Computed values

1. hexagonal BaBiLi [P6<sub>3</sub>/mmc], +1.8% shear strain between [0001] and [1-100]: sX-LDA computed smallest direct gap 0.758 eV
2. trigonal S<sub>3</sub>Se<sub>7</sub>Sn<sub>2</sub>Zr<sub>3</sub> [P3m1]: HSE06 computed smallest direct gap 1.660 eV
3. tetragonal ordered Mg<sub>0.5</sub>Cd<sub>0.5</sub>S<sub>0.75</sub>Se<sub>0.25</sub> [P4/mmm]: r2SCAN computed smallest direct gap 1.312 eV
4. InGa6P7 [R3m]: vdW-DF2 computed smallest direct gap 0.996 eV
5. trigonal Cd<sub>2</sub>Se<sub>3</sub>Zn [P3m1], on the lattice of Cd2ZnS3: revPBE0 computed smallest direct gap 2.712 eV [observed: unstrained Cd2Se3Zn (alloy, P63mc): band gap = 1.99 eV (295 K, photoluminescence)]
6. triclinic ordered CsInAs<sub>0.75</sub>P<sub>0.25</sub> [P1]: MS1 computed smallest direct gap 1.102 eV
7. tetragonal ordered CdS<sub>0.5</sub>Te<sub>0.5</sub> [I-42d]: HSE06 computed smallest direct gap 1.594 eV
8. SbNO2F6 [Cmmm], at 2 GPa: DD-r2SCANH computed smallest direct gap 9.874 eV, median energy of the optical transitions 18.55 eV
9. tetragonal GeO<sub>4</sub>W [P-42<sub>1</sub>m]: r2SCAN (remark: doubtful: the gap is so narrow that the bands may be crossed or inverted) computed smallest direct gap 0.330 eV
10. monoclinic O<sub>5</sub>PdS<sub>2</sub> [C2/c], +1.2% biaxial strain in the (010) plane: r2SCAN+rVV10 computed smallest direct gap 0.943 eV
11. rhombohedral Pb<sub>2</sub>S<sub>4</sub>SnZn [R-3m], on the lattice of Pb2CdSnS4: evGW@r2SCAN computed smallest direct gap 0.626 eV
12. rhombohedral AuBr<sub>6</sub>Ta [R-3], at 4 GPa: RS-DDH computed smallest direct gap 1.450 eV